First-principles data

With revPBE, we obtain for the (001) surface plane of B1 PbSe (15.4 Å slab) a computed band-gap energy of 0.8 eV. Experiment gives bulk PbSe (Fm-3m) a band gap of 0.27 eV (powder, diffuse reflectance).